Simulation summary

We ran LDA on rhombohedral cadmium dichloride in R-3m, #166 and found that its average volume per atom is 23.0 Å³/atom. Experiment gives it a volume of 24.94 Å³/atom (diffraction). We ran rev-vdW-DF2 on HfZrSe3Te in P3m1 and found that its average volume per atom is 26.2 Å³/atom. When 2H-MoTe2 in P63/mmc (+1.2% uniaxial strain along [1-100]) is calculated with LDA, the average volume per atom is 24.2 Å³/atom. Experimentally, unstrained MoTe2 (P63/mmc) has a volume of 24.96 Å³/atom (diffraction). We ran PBEsol on bcc calcium metal and found that its average volume per atom is 40.5 Å³/atom. Experimentally, Ca (Fm-3m) has a volume of 43.63 Å³/atom (299 K, diffraction).